Calculated properties

Crystal  Symmetry  Case  Method  Remark  Highest phonon wavenumber at q = 0 (without LO–TO splitting) [cm-1]  measured
LuTaO4  P-4m2  -  PET-OMAD-S+D3(BJ) (machine-learned potential)  without LO-TO splitting  628  -
SC16 GaAs  Pa-3  at 4 GPa  revPBE  doubtful; without LO-TO splitting  255  GaAs (F-43m) at ambient pressure: highest zone-centre phonon = 269.1 cm⁻¹ (polycrystal, 295 K, micro-Raman)
Al4Ba  I4/mmm  -  GGA-PBE  without LO-TO splitting  329  -
InNiSb2  P-4m2  -  SevenNet-l3i5 (machine-learned potential)  without LO-TO splitting  223  -
In2Ga3AlP6  Cm  -  GFN1-xTB (tight binding)  without LO-TO splitting  342  -
KNbO3  P4mm  +0.75% biaxial strain in the (001) plane  LDA  without LO-TO splitting  552  unstrained KNbO3 (orthorhombic perovskite, Amm2): highest zone-centre phonon = 602 cm⁻¹ (ceramic, 300 K, Raman scattering)
Mo4S4Se3Te  P3m1  -  GFN1-xTB (tight binding)  doubtful: it relaxed to a cell whose proportions differ from the given one's by over 8%; without LO-TO splitting  398  -
ZnSrOTe  Cmcm  -  GGA-PBEsol  without LO-TO splitting  625  -
rock salt scandium arsenide  Fm-3m  -2% biaxial strain in the (001) plane  LDA  without LO-TO splitting  289  -
AlGaAsSb  R3m  +1% biaxial strain in the (0001) plane  GGA-PBE  without LO-TO splitting  309  -
MgCd2ZnSe4  Cm  -  PET-OMat-S (machine-learned potential)  without LO-TO splitting  273  -
B2 MoW  -  -  r²SCAN  without LO-TO splitting  188  -
Al5P4As  R3m  -  GFN1-xTB (tight binding)  without LO-TO splitting  428  -
WO3  P4/nmm  -0.8% biaxial strain in the (001) plane  WC  without LO-TO splitting  1072  -
AlTlSb2  P-4m2  on the lattice of InAlSb2  MACE-MPA-0+D3(BJ) (machine-learned potential)  without LO-TO splitting  302  -
NbHfO4  I-4m2  -  GGA-PBEsol  without LO-TO splitting  624  -
Ge3Si  P-6m2  +2% uniaxial strain along [0001]  GFN1-xTB (tight binding)  without LO-TO splitting  349  -
AlTi6BSb  P-6  -  PET-OMat-S (machine-learned potential)  without LO-TO splitting  548  -
SnZnPt6  P4/mmm  -  GGA-PBE  without LO-TO splitting  179  -
FeMgCaH6  F-43m  +1.5% biaxial strain in the (110) plane, other dimensions held  GGA-PBEsol  without LO-TO splitting  1797  -
Ga3Al3K2  R3m  -  PET-MAD-S 1.6 (machine-learned potential)  without LO-TO splitting  266  -
GaInPSb  R3m  -1% biaxial strain in the (0001) plane  GGA-PBEsol  without LO-TO splitting  339  -
TiSnHf2O8  I-42m  -  MACE-MPA-0+D3(BJ) (machine-learned potential)  without LO-TO splitting  727  -
AlInPAs  P3m1  +0.5% biaxial strain in the (0001) plane  GGA-PBEsol  without LO-TO splitting  405  -
CuAu-I InAlAs2  -  -0.8% uniaxial strain along [110]  PET-OMAD-S (machine-learned potential)  without LO-TO splitting  341  -
ZnMgO2  Cmmm  +1.6% biaxial strain in the (001) plane  r²SCAN  without LO-TO splitting  602  -
SnGe3  P-4m2  +2% biaxial strain in the (100) plane  LDA  without LO-TO splitting  256  -
PdAu  R-3m  +2.4% biaxial strain in the (0001) plane, other dimensions held  EAM (force field)  without LO-TO splitting  152  -
Ge5Si3  P3m1  at 4 GPa  GFN1-xTB (tight binding)  without LO-TO splitting  468  -
ZnMgSe2  P-4m2  +1% biaxial strain in the (100) plane, other dimensions held  GGA-PBE  without LO-TO splitting  287  -
AgWO3  Pm-3m  -  SevenNet-l3i5 (machine-learned potential)  without LO-TO splitting  501  -
Ga3InTe2Se2  P3m1  -  PET-OMat-S+D3(BJ) (machine-learned potential)  without LO-TO splitting  277  -